First-principles data

A (001) thin film of dibarium stannate (~13 Å thick) was studied in HSE06 hybrid DFT, where its calculated direct gap Eg,dir equals 3.780 eV. Experimentally, GaAlO3 (alloy, R-3c) has a band gap of 6.45 eV (film, XPS energy-loss onset). Within HSE06@PBE, monoclinic GaAlO₃ (100) [#12] (thickness t = 5.9 Å) is found to have a calculated direct gap Eg,dir of 5.033 eV. In₄AlP₃As₂ (11-20) [#160] (thickness t = 4.2 Å) was studied in HSE06 hybrid DFT, where its calculated direct gap Eg,dir equals 2.561 eV. Experimentally, bulk ZnSe0.5Te0.5 (alloy, F-43m) has a band gap of 2.3 eV. The (100) surface of Zn2SeTe [Pmn21] (6.2 Å film) was studied in HSE06@PBE, where its calculated direct gap Eg,dir equals 3.115 eV.